{"formula": "TaMoAuAl5", "sg": "Pmm2", "case": "+1% equibiaxial strain in (100)", "xc": "r²SCAN+SOC", "average DOS within approximately ±0.2 eV of the Fermi level [states/eV per atom]": 0.273}
{"formula": "PdNiInSn", "sg": "P4mm", "case": "uniaxial strain ∥ [001]: -3.6%, transverse dimensions constant", "xc": "r2SCAN", "average DOS within approximately ±0.2 eV of the Fermi level [states/eV per atom]": 0.350, "average Fermi velocity [10⁵ m/s]": 7.006, "strain energy [meV atom⁻¹]": 17.42, "tension-positive uniaxial stress [GPa]": -9.418}
{"formula": "MoNi3", "sg": "R-3m", "xc": "r²SCAN+rVV10", "average DOS within approximately ±0.2 eV of the Fermi level [states/eV per atom]": 1.258, "average Fermi velocity [10⁵ m/s]": 3.094, "DOS spin polarization near EF [%]": -49.93, "largest local spin magnetic moment μ_spin [Bohr magnetons]": 0.707}
{"formula": "CuSiP2", "sg": "I-42d", "case": "-2.4% uniaxial deformation along [100]", "xc": "HSE06", "average DOS within approximately ±0.2 eV of the Fermi level [states/eV per atom]": 0.421}
{"formula": "Mo2CrMn", "sg": "Fm-3m", "xc": "WC", "average DOS within approximately ±0.2 eV of the Fermi level [states/eV per atom]": 1.029, "average Fermi velocity [10⁵ m/s]": 3.161}
{"formula": "ZrTiSe3Te", "sg": "Cm", "case": "under 4.5 GPa", "xc": "TM", "average DOS within approximately ±0.2 eV of the Fermi level [states/eV per atom]": 0.231}
{"formula": "Co3PdNi4", "sg": "C2/m", "case": "biaxially strained by +2% in the (100) plane, cell otherwise fixed", "xc": "PBEsol", "average DOS within approximately ±0.2 eV of the Fermi level [states/eV per atom]": 1.216, "DOS spin polarization near EF [%]": -73.98, "largest local spin magnetic moment μ_spin [Bohr magnetons]": 1.767, "strain energy [meV atom⁻¹]": 12.62, "mean biaxial stress (tension positive) [GPa]": 8.853}
{"formula": "Sc4Fe3Pd", "sg": "Cmmm", "case": "same cell size and shape as Sc4Ru3Pd", "xc": "r2SCAN", "average DOS within approximately ±0.2 eV of the Fermi level [states/eV per atom]": 1.112, "DOS spin polarization near EF [%]": -56.17, "largest local spin magnetic moment μ_spin [Bohr magnetons]": 2.543}
{"formula": "MoMnGaC", "sg": "P-3m1", "xc": "HSE06", "average DOS within approximately ±0.2 eV of the Fermi level [states/eV per atom]": 0.255, "DOS spin polarization near EF [%]": 10.56, "largest local spin magnetic moment μ_spin [Bohr magnetons]": 3.333}
{"formula": "Ag4Ir5", "sg": "I4/mmm", "xc": "PBEsol", "average DOS within approximately ±0.2 eV of the Fermi level [states/eV per atom]": 0.709}
{"formula": "Hf4FeCuP2", "sg": "Pm", "case": "+3% uniaxial deformation along [001]", "xc": "PBEsol", "average DOS within approximately ±0.2 eV of the Fermi level [states/eV per atom]": 0.614, "strain energy [meV atom⁻¹]": 7.298, "tension-positive uniaxial stress [GPa]": 5.249}
{"formula": "SbBSe", "sg": "R-3m", "case": "biaxially strained by +4.5% in the (0001) plane, cell otherwise fixed", "xc": "r²SCAN+rVV10", "average DOS within approximately ±0.2 eV of the Fermi level [states/eV per atom]": 0.141, "strain energy [meV atom⁻¹]": 39.91, "mean biaxial stress (tension positive) [GPa]": 6.703}
{"formula": "Ga3AlPSb3", "sg": "R3m", "xc": "HSE06", "average DOS within approximately ±0.2 eV of the Fermi level [states/eV per atom]": 0.020}
{"formula": "AuPt5", "sg": "C2/m", "case": "under 16 GPa", "xc": "HSE06", "average DOS within approximately ±0.2 eV of the Fermi level [states/eV per atom]": 0.977}
{"formula": "PtZrSe3Te", "sg": "Pm", "case": "+0.75% uniaxial deformation along [001]", "xc": "rev-vdW-DF2", "average DOS within approximately ±0.2 eV of the Fermi level [states/eV per atom]": 0.227, "strain energy [meV atom⁻¹]": 0.292, "tension-positive uniaxial stress [GPa]": 0.546}
{"formula": "Cd2SnSSe2", "sg": "P-3m1", "xc": "r2SCAN", "average DOS within approximately ±0.2 eV of the Fermi level [states/eV per atom]": 0.070}
{"formula": "CuInSb", "sg": "I4mm", "case": "same cell size and shape as AgInSb", "xc": "r2SCAN", "average DOS within approximately ±0.2 eV of the Fermi level [states/eV per atom]": 0.444}
{"formula": "Cr6PdGa", "sg": "Pm-3", "xc": "LAK", "average DOS within approximately ±0.2 eV of the Fermi level [states/eV per atom]": 0.946}
{"formula": "USb", "sg": "Pm-3m", "measured": "USb (Fm-3m): ordered moment 2.8 μB (for U)", "xc": "HSE03", "average DOS within approximately ±0.2 eV of the Fermi level [states/eV per atom]": 0.665, "DOS spin polarization near EF [%]": 70.91, "largest local spin magnetic moment μ_spin [Bohr magnetons]": 2.681}
{"formula": "Ca2LiGe3Al4", "sg": "P-4m2", "xc": "HSE06", "average DOS within approximately ±0.2 eV of the Fermi level [states/eV per atom]": 0.323}
{"formula": "NbWB2", "sg": "Amm2", "xc": "HSE06", "average DOS within approximately ±0.2 eV of the Fermi level [states/eV per atom]": 0.291, "average Fermi velocity [10⁵ m/s]": 7.486}
{"formula": "4H-Ag", "sg": "P63/mmc", "case": "-3% uniaxial strain along [0001], other dimensions held", "xc": "r2SCAN", "average DOS within approximately ±0.2 eV of the Fermi level [states/eV per atom]": 0.261, "average Fermi velocity [10⁵ m/s]": 14.30}
{"formula": "Sr4Rh2Au2CN", "sg": "I4/mmm", "xc": "PBEsol", "average DOS within approximately ±0.2 eV of the Fermi level [states/eV per atom]": 0.307, "Voigt–Reuss–Hill shear modulus [GPa]": 36.58, "isotropic Young's modulus in the Voigt–Reuss–Hill (VRH) scheme [GPa]": 94.07, "elastic stiffness coefficient c11 [GPa]": 95.75, "elastic stiffness coefficient c12 [GPa]": 48.94, "elastic stiffness coefficient c13 [GPa]": 31.57}
{"formula": "Hf3Ni3Ge2Si", "sg": "P-62m", "case": "same cell size and shape as Hf3Ti3Ge2Si", "xc": "LDA", "average DOS within approximately ±0.2 eV of the Fermi level [states/eV per atom]": 0.448}
{"formula": "InYS2", "sg": "Cmme", "xc": "PBEsol", "average DOS within approximately ±0.2 eV of the Fermi level [states/eV per atom]": 0.185}
{"formula": "K3OsS4", "sg": "I4/mmm", "xc": "PBEsol+SOC", "average DOS within approximately ±0.2 eV of the Fermi level [states/eV per atom]": 0.717, "largest local spin magnetic moment μ_spin [Bohr magnetons]": 0.317, "maximum on-site orbital magnetic moment (absolute value) [Bohr magnetons]": 0.028}
{"formula": "Ca2Pd4As3Sb", "sg": "P-4m2", "xc": "r²SCAN+SOC", "average DOS within approximately ±0.2 eV of the Fermi level [states/eV per atom]": 0.469}
{"formula": "CoPd5", "sg": "R32", "case": "at 3 GPa", "xc": "rSCAN", "average DOS within approximately ±0.2 eV of the Fermi level [states/eV per atom]": 1.087, "DOS spin polarization near EF [%]": -72.86, "largest local spin magnetic moment μ_spin [Bohr magnetons]": 2.381}
{"formula": "Ca3TaO6", "sg": "C2/m", "case": "+3% equibiaxial strain in (100)", "xc": "AM05", "average DOS within approximately ±0.2 eV of the Fermi level [states/eV per atom]": 0.898, "strain energy [meV atom⁻¹]": 14.77, "mean biaxial stress (tension positive) [GPa]": 5.790}
{"formula": "VZrCN", "sg": "P4mm", "xc": "optB88-vdW", "average DOS within approximately ±0.2 eV of the Fermi level [states/eV per atom]": 0.546}
{"formula": "ScRhAuSn", "sg": "I-4m2", "xc": "WC", "average DOS within approximately ±0.2 eV of the Fermi level [states/eV per atom]": 0.601, "average Fermi velocity [10⁵ m/s]": 3.671}
{"formula": "Si2CGe", "sg": "Pmc2_1", "case": "-0.5% equibiaxial strain in (100)", "xc": "PBEsol", "average DOS within approximately ±0.2 eV of the Fermi level [states/eV per atom]": 0.080, "strain energy [meV atom⁻¹]": 0.675, "mean biaxial stress (tension positive) [GPa]": -1.465}